DFT results

As4KMn in C2 by r2SCAN → volume 29.1 Å³/atom
As2Ba9Se6 in Cmcm by r2SCAN → volume 38.3 Å³/atom
C2TaV in I41/amd by r2SCAN → volume 10.2 Å³/atom
Hf4O32Ti11W in P1, no spin by HSE06 → volume 10.8 Å³/atom
Li15Mg3N7 in P3m1 by r2SCAN → volume 9.1 Å³/atom
AsIn4P2Sb in I-4 by r²SCAN+rVV10 → volume 28.2 Å³/atom
I6PtRb2 in Fm-3m by vdW-DF-cx → volume 38.5 Å³/atom; vs experiment: volume = 39.20 Å³/atom (diffraction)
Dy6OsO12 in R-3 by r²SCAN+rVV10 → volume 13.3 Å³/atom